Computed values

PBE gives the (001) surface plane of low cristobalite (SiO2) (5.1 Å thin film) (remark: doubtful: it includes the strain energy of another functional's geometry) an E_surf of 2.01 J/m^2. As measured, SiO2 (phase not stated) has a mean surface energy of 0.287 J/m² (surface free energy in vacuo).
r2SCAN predicts that Nb incorporated on the Ta sublattice in Hf3TaSe7Te in P3m1, #156 (1 out of 4) (remark: doubtful: it includes the strain energy of another functional's geometry) has a substitution energy E_sub of -0.22 eV.
PBE gives the (111) surface plane of diamond cubic Si in Fd-3m, #227 (d_slab = 15.8 Å, hydrogen termination) an E_vac − E_CBM of 3.83 eV.
r²SCAN+D4 predicts that tetragonal AgGaS2 has an E_f of -0.69 eV/atom. In experiments on it, the formation enthalpy is -302.8 kJ/mol, or -0.7846 eV/atom (298 K, EMF).
PBEsol predicts that the (110) surface plane of rock-salt ScS (3.6 Å thin film) has a density of states within about 0.2 eV of the Fermi energy of 1.006 states/eV per atom.
PW91 predicts that the (100) surface of InGa2N3 in Cmc21 (9.9 Å film) (remark: doubtful: it includes the strain energy of another functional's geometry) has an E_surf of 1.86 J/m^2.
RPBE gives Pt substituting for Ni (next to 8 Ni and 4 Si) in Ni6GaSi in P4/mmm (8.33% Pt) a total magnetization of the cell of 1.943 μ_B and a largest local spin magnetic moment μ_spin of 0.184 μ_B.
PBEsol gives a neutral Cu vacancy (next to 1 Br, 3 Cl and 1 Cu) in Cu2ClBr in P213, #198 (32-atom cell, μ_i = μ_i(pure element)) (remark: doubtful: it includes the strain energy of another functional's geometry) an E_f of -0.62 eV.
PBEsol gives In2AlP3 in P3m1, #156 a V/N of 23.7 Å³ per atom.
PBE+D3 predicts that Mg2SnO4 in Pbam, #55 (remark: doubtful: it includes the strain energy of another functional's geometry) has an E_f of -2.35 eV/atom.
r²SCAN+rVV10 predicts that a neutral Se vacancy (site 3 of 3) in Ga4Se3S in P3m1 (32-atom cell) (remark: doubtful) has a theoretical largest gap near E_F of 0.479 eV.
r2SCAN predicts that ZnTe in F-43m has a theoretical lowest direct band-gap energy E_dir of 1.799 eV. Measurements on it find a band gap of 2.39 eV (2 K).
PBEsol predicts that hexagonal ZnS has a V/N of 19.2 Å³ per atom. In experiments on it, the volume is 19.81 Å³/atom (diffraction).
MACE-MPA-0 (machine-learned potential) gives the (110) surface of rock-salt InN in Fm-3m (11.5 Å film) an E_surf of 1.44 J/m^2.
PBEsol gives a neutral La vacancy in LaIrSi3 in I4mm, #107 (simulation box of 25 atoms) a mean radial displacement of the defect's first coordination shell (positive outward) of -0.045 Å and a maximum host-atom displacement of 0.098 Å.
LDA predicts that a sheet of Si3H in P-3m1, #164 (1 layer thick) has an E_vac − E_CBM of 3.95 eV.
r2SCAN predicts that a neutral Si vacancy in YScSi2O7 in C2, #5 (33-atom cell, μ_i = μ_i(pure element)) (remark: doubtful: the run may have ended in a false, metastable or unconverged electronic or spin state) has an E_f of 15.94 eV.
SevenNet-0 (machine-learned potential) predicts that VNbCN in P3m1, #156 (remark: without LO-TO splitting) has a maximum zone-center phonon frequency (no LO-TO splitting) of 593 cm-1.
SevenNet-l3i5 (machine-learned potential) predicts that ilmenite-type MgGeO3 in R-3 has a V/N of 10.1 Å³ per atom. Measurements on it find a volume of 9.67 Å³/atom (diffraction).
r²SCAN+rVV10 gives AgInCuSn in Pmn21 (remark: doubtful: it includes the strain energy of another functional's geometry) an E_f of 0.12 eV/atom.
PBEsol gives the (111) surface plane of face-centered cubic Cu (8.4 Å thin film) a density of states within about 0.2 eV of the Fermi energy of 0.316 states/eV per atom.
r2SCAN predicts that the (110) surface plane of cubic Na3Bi (13.4 Å thin film) (remark: doubtful: the gap is so narrow that the bands may be crossed or inverted) has a theoretical VBM–CBM gap of 0.11 eV. Experiment gives Na3Bi (monolayer (single triple layer), (001) oriented, P63/mmc) a band gap of 0.44 eV (monolayer, film, 5 K, scanning tunnelling spectroscopy).
SCAN predicts that a sheet of MoSe2 has an E_vac − E_CBM of 4.05 eV.
WC gives Fe3NiP2 in Pmn21, #31 a density of states within about 0.4 eV of the Fermi energy of 0.656 states/eV per atom, a DOS spin polarization near E_F of -44.66 % and a largest local spin magnetic moment μ_spin of 1.696 μ_B.